In the lab, TiH2 (Fm-3m) shows a volume of 7.42 Å³/atom (diffraction). When cubic titanium dihydride is calculated with DFT-PBE, the atomic volume is 7.2 Å³ per atom. Experimentally, unstrained MgO (magnesia, Fm-3m) has a band gap of 7.8 eV. When magnesia (+4.5% shear strain between [110] and [001]) is calculated with DFT (LDA), the computed energy gap is 4.43 eV. Measurements on unstrained PbSe (Fm-3m) find a band gap of 0.27 eV (powder, diffuse reflectance). When rock-salt PbSe [Fm-3m] (-3% uniaxial strain along [001], other dimensions held) is calculated with DFT (LDA), the computed energy gap is 0.00 eV. When WVSi₄ [P4/mmm] is calculated with DFT-PBEsol, the crystal density is 7.417 g cm⁻³, the mean distance to the closest neighbouring atom is 2.541 Å, the lattice parameter a is 3.159 Å, the cell parameter along the c axis is 7.786 Å and the average distance from the V site to its 10 nearest neighbors is 2.557 Å.